DFT results

vdW-DF run on rhombohedral Sr2LaRuO6 (space group #148), under biaxial strain of +3% in the (11-20) plane finished: magnetic moment = 0.30 μB per atom
DFT (PBEsol) run on hexagonal LaCrGe3 (space group #194), (10-10) biaxial strain, ε_∥ = +3%, ε_⊥ = 0 finished: calculated band gap = 0.00 eV; vs experimental value: unstrained LaCrGe3 (hexagonal, P63/mmc): band gap 0 eV (metallic, no gap)
vdW-DF-cx run on tetragonal TlAlSb2 (space group #115) finished: volume = 33.6 Å³ per atom
DFT (PBEsol) run on zinc-blende AlP (space group F-43m) finished: Poisson's ratio (Hill average) = 0.275, Vickers hardness (empirical estimate) = 6.949 GPa, longitudinal speed of sound in a polycrystal = 7.931 km/s, transverse speed of sound in a polycrystal = 4.422 km/s, elastic Debye temperature = 536.1 K; vs experimental value: microindentation hardness 5.5 GPa, Debye temperature 687 K (300 K)